{"formula": "Zr4AuN3", "sg": "P6_3/mmc, No. 194", "xc": "GGA-PBEsol", "density of states within about 0.4 eV of the Fermi level [states/eV per atom]": 0.424}
{"formula": "Au2Si", "sg": "Fm-3m, No. 225", "case": "substitutional In impurity at the Si site (InSi), 1 in every 16 substituted", "xc": "OFR2", "density of states within about 0.4 eV of the Fermi level [states/eV per atom]": 0.368}
{"formula": "In6Al7", "sg": "R-3m, No. 166", "case": "neutral Al vacancy (VAl) (6-fold site), supercell of 26 atoms", "xc": "HSE12s", "density of states within about 0.4 eV of the Fermi level [states/eV per atom]": 0.367}
{"formula": "BeCu", "sg": "Pm-3m", "case": "Si substituting for Be, 1 in 16", "xc": "r²SCAN+rVV10", "density of states within about 0.4 eV of the Fermi level [states/eV per atom]": 0.235}
{"formula": "La2Ni2Au", "sg": "Cmmm, No. 65", "case": "substitutional Ba impurity at the La site (BaLa), 8.33% Ba doping", "xc": "HSE06 hybrid DFT", "density of states within about 0.4 eV of the Fermi level [states/eV per atom]": 0.531}
{"formula": "Ca3LaPt8", "sg": "P3m1", "case": "neutral Pt vacancy (site 1 of 4), 36-atom cell", "xc": "MGGAC", "density of states within about 0.4 eV of the Fermi level [states/eV per atom]": 0.493}
{"formula": "Mn6InGa3Al2", "sg": "Cm, No. 8", "xc": "GGA-PBEsol", "density of states within about 0.4 eV of the Fermi level [states/eV per atom]": 0.558, "spin polarisation near the Fermi level [%]": -35.37, "largest spin moment on one atom [μB]": 2.501, "energy of mixing from Mn3Ga2Al and Mn3In2Al in the Cmmm structure [meV/atom]": 21.18}
{"formula": "InB2P2As", "sg": "P3m1, No. 156", "case": "substitutional Ge impurity at the As site (GeAs), 1 in every 4 substituted", "xc": "r2SCAN meta-GGA", "density of states within about 0.4 eV of the Fermi level [states/eV per atom]": 0.089}
{"formula": "L12 Fe3Ge", "xc": "r2SCAN meta-GGA", "density of states within about 0.4 eV of the Fermi level [states/eV per atom]": 0.462, "spin polarisation near the Fermi level [%]": -3.45, "largest spin moment on one atom [μB]": 2.728, "experiment": "ordered moment 2.2 μB (for Fe, magnetization and Mossbauer spectroscopy)"}
{"formula": "ZrCuGe", "sg": "I4/mmm", "case": "In substituting for Ge, 1 in 10", "xc": "N12", "density of states within about 0.4 eV of the Fermi level [states/eV per atom]": 0.391}
{"formula": "Sn3Ge11", "sg": "R3m, No. 160", "case": "substitutional Si impurity at the Sn site (SiSn) (site 2 of 3), 1 in every 9 substituted", "xc": "BEEF-vdW", "density of states within about 0.4 eV of the Fermi level [states/eV per atom]": 0.058}
{"formula": "Mn5Fe", "sg": "P-6m2, No. 187", "xc": "MGGAC", "density of states within about 0.4 eV of the Fermi level [states/eV per atom]": 1.063}
{"formula": "Ti5In3", "sg": "Cmmm", "case": "neutral In vacancy (next to 4 In and 8 Ti), 32-atom cell", "xc": "DFT-LDA", "density of states within about 0.4 eV of the Fermi level [states/eV per atom]": 1.292}
{"formula": "SnMoS2Se2", "sg": "P1, No. 1", "case": "substitutional P impurity at the S site (PS) (site 1 of 4), 1 in every 12 substituted", "xc": "DFT-LDA", "density of states within about 0.4 eV of the Fermi level [states/eV per atom]": 0.316}
{"formula": "Ag2GeSbS4", "sg": "Pmn2_1, No. 31", "xc": "r²SCAN+SOC", "density of states within about 0.4 eV of the Fermi level [states/eV per atom]": 0.114}
{"formula": "Sr4RhAg", "sg": "C2/c, No. 15", "xc": "r²SCAN+D3(BJ)-ATM", "density of states within about 0.4 eV of the Fermi level [states/eV per atom]": 0.572}